DFT results

crystal  space group  functional  remark  average volume per atom [Å³/atom]  experiment
monoclinic Hf4TaMo3Ge4  Pm  MACE-MPA-0 (machine-learned potential)  -  17  -
tetragonal ordered HfIn0.5Al0.5  P4/mmm  GGA-PBEsol  -  20  -
orthorhombic disilver trioxide (Ag2O3)  Fdd2  GGA-PBEsol  -  12  volume = 12.36 Å³/atom (diffraction)
monoclinic ordered Mg0.75Hg0.25Se0.75Te0.25  Pm  r²SCAN  -  29  -
hexagonal HfNi2Cu3  P6/mmm  r²SCAN  -  13  -
rhombohedral Na5LiO6  R32  r²SCAN  -  12  -
trigonal MoZnInF6  P312  MACE-MPA-0 (machine-learned potential)  -  18  -
YAgSTe  C2/m  MACE-MPA-0 (machine-learned potential)  -  26  -
Ba2ZnNAs  P21/m  GGA-PBEsol  -  25  -
tetragonal Cs5HF4  I4/m  GGA-PBEsol  -  27  -
trigonal TaCr2S6  P-31m  r2SCAN+D3(BJ)  -  19  -
TaNb2W8  C2/m  PET-MAD-S 1.6 (machine-learned potential)  -  16  -
orthorhombic Ba2Ru2AsPF2  Imma  GGA-PBEsol  -  20  -
Ta2NbRu3  P4/mmm  r²SCAN  -  16  -
triclinic CuCoCl3I  P1  GGA-PBEsol  doubtful  27  -
monoclinic CaZnAs  C2/m  r²SCAN  -  23  -